Calculated properties

Formula	Space group	System	observed	Theory	Result
YNaO2	No. 194	+2% uniaxial deformation along [11-20], cell otherwise fixed	-	DFT (r2SCAN)	average nearest-neighbour interatomic distance 2.346 angstrom; shortest O–neighbor distance in the first coordination shell 2.283 angstrom; longest O–X distance (X = first-shell neighbor) 2.596 angstrom
ordered CdSe0.6Te0.4	No. 44	-	CdSe0.6Te0.4 (hexagonal, P63mc): band gap = 1.55 eV (film, optical absorption)	hybrid DFT (HSE06)	calculated bandgap 1.14 eV